Crystal, Space group, System, Theory, Volume per atom [Å^3/atom], experimental value
2H-WSe2, -, uniaxial strain ε = -1.5% along [11-20], rev-vdW-DF2, 20.4, unstrained WSe2 (P63/mmc): volume = 20.15 Å³/atom (diffraction)
BaCu2As2, P4/nmm, -, r2SCAN meta-GGA, 19.9, -